DFT results

When trigonal InS [P-3m1, trigonal] is calculated with r²SCAN+rVV10 with independent particles and HSE06's gap, the spread in the absorption edge across light polarizations is 1.32 eV, the IPA optical dielectric constant is 6.61, the photovoltaic efficiency limit for an absorber thickness of 500 nm is 26.3 % and the optical absorption coefficient α at 589 nm is 2.26 per μm.
When orthorhombic LaCuO3 [Cmme, orthorhombic] is calculated with r²SCAN+U, the ρ is 5.95 g cm⁻³ and the energy relative to competing phases is 45 meV per atom.
When BaZnSnS4 [Ama2] is calculated with r²SCAN+rVV10, the mean atomic volume is 27 A^3/atom. In experiments on BaZnSnS4 (Fdd2), the volume is 26.78 Å³/atom (diffraction).
When hexagonal Li2TiO2 [P6_3/mmc, hexagonal] (start: r²SCAN) is calculated with G0W0@r²SCAN, the minimum over k of Ec(k) − Ev(k) in r2SCAN-based G0W0 is 1.81 eV and the energy of the minimum direct gap above Eg in r²SCAN-based G₀W₀ is 0.19 eV.